Calculated properties

formula; symmetry; theory; calculated energy band gap [eV]; measured
half-Heusler LiInSn; F-43m; HSE06; 0.1; -
triclinic Au2 Br6 Cl1 Rb1; P-1; HSE06; 1.6; -
rhombohedral Na1 Sb1 Te2; R-3m; r2SCAN; 1.0; Na1 Sb1 Te2 (alloy, Fm-3m): band gap 0.47 eV
topaz (Al2SiO4F2); -; DD-r2SCANH; 10.7; -